Calculated properties

With DFT-HSE06, we obtain for C54-TiSi2 (uniaxial strain ∥ [100]: +2.4%) (remark: without LO-TO splitting) a highest-frequency Γ mode without LO–TO splitting of 446 1/cm. With DFT-PBEsol, we obtain for orthorhombic Ba2Ir2AgRhB4 (space group C222, orthorhombic) (remark: without LO-TO splitting) a highest-frequency Γ mode without LO–TO splitting of 648 1/cm. Calculations on hexagonal ZnMoN2 (space group P63/mmc, hexagonal) ((10-10) plane strained biaxially by +1.5%) with DFT-PBEsol (remark: without LO-TO splitting) yield a highest-frequency Γ mode without LO–TO splitting of 706 1/cm. With SOGGA, we obtain for WC-type NbN (+1.2% shear deformation between [11-20] and [0001]) (remark: without LO-TO splitting) a highest-frequency Γ mode without LO–TO splitting of 564 1/cm. Calculations on Mg2CoZn2Ag (space group C2/m) with DFT-r2SCAN (remark: without LO-TO splitting) yield a highest-frequency Γ mode without LO–TO splitting of 300 1/cm. Calculations on monoclinic C3IN (space group P21/m, monoclinic) (pressure: 6 GPa) with DFT (LDA) (remark: without LO-TO splitting) yield a highest-frequency Γ mode without LO–TO splitting of 2285 1/cm. Calculations on trigonal Sn2Ge5Si (space group P3m1, trigonal) with DFT-r2SCAN (remark: without LO-TO splitting) yield a highest-frequency Γ mode without LO–TO splitting of 379 1/cm. Calculations on MoSi2-type Cr2Al ((110) plane strained biaxially by -0.8%) with HISS (remark: without LO-TO splitting) yield a highest-frequency Γ mode without LO–TO splitting of 465 1/cm. Calculations on trigonal Ba3PbSn2O9 (space group P-3m1, trigonal) with SevenNet-0 (machine-learned potential) (remark: without LO-TO splitting) yield a highest-frequency Γ mode without LO–TO splitting of 670 1/cm. Calculations on hexagonal close-packed Ti with GFN1-xTB (tight binding) (remark: without LO-TO splitting) yield a highest-frequency Γ mode without LO–TO splitting of 303 1/cm. With MACE-MPA-0 (machine-learned potential), we obtain for NbZr3Ga2 (space group Fmm2) (remark: without LO-TO splitting) a highest-frequency Γ mode without LO–TO splitting of 180 1/cm. With PET-OMAD-S (machine-learned potential), we obtain for orthorhombic Cs2PtCl2Br2 (space group Pmm2, orthorhombic) ((001) biaxial strain, ε∥ = -3%, ε⊥ = 0) (remark: without LO-TO splitting) a highest-frequency Γ mode without LO–TO splitting of 315 1/cm. When unstrained SiO2 (P42/mnm) is measured, the highest zone-centre phonon is 966.2 cm⁻¹ (Raman). With Tersoff (force field), we obtain for monoclinic SiO2 (space group C2, monoclinic) ((010) plane strained biaxially by -1.6%) (remark: without LO-TO splitting) a highest-frequency Γ mode without LO–TO splitting of 1258 1/cm. With PET-OMat-S (machine-learned potential), we obtain for rhombohedral Pb3CdSnS5 (space group R3m, rhombohedral) (uniaxial strain ∥ [0001]: -0.5%) (remark: without LO-TO splitting) a highest-frequency Γ mode without LO–TO splitting of 239 1/cm. With DFT-HSE06, we obtain for YTaAs (space group I4/mmm) (+0.75% biaxial strain in the (001) plane) (remark: without LO-TO splitting) a highest-frequency Γ mode without LO–TO splitting of 219 1/cm. Calculations on ReSeTe (space group P3m1) (on the lattice of CrSeTe) with r2SCAN+rVV10 (remark: without LO-TO splitting) yield a highest-frequency Γ mode without LO–TO splitting of 200 1/cm.